First-principles data

formula  symmetry  case  functional  result  experimental value
LaNi2Zn3  P6/mmm  (11-21) surface, no spin  DFT-r2SCAN  surface energy σ 1.2 J/m²  -
beta-manganese sulfide  F-43m, cubic  -  r2SCAN+rVV10  ΔEf -1.1 eV atom⁻¹  formation enthalpy -47.6 kcal/mol (β, sphalerite, 298 K)
Ga2ZnCl4  P21/c, monoclinic  -  r2SCAN+rVV10  ΔEf -1.0 eV atom⁻¹  -
C6Cl6 (hexachlorobenzene)  P21/c, monoclinic  -  r2SCAN+rVV10  ΔEf -0.1 eV atom⁻¹  formation enthalpy -127.6 kJ/mol (298 K, quoted from CRC Handbook)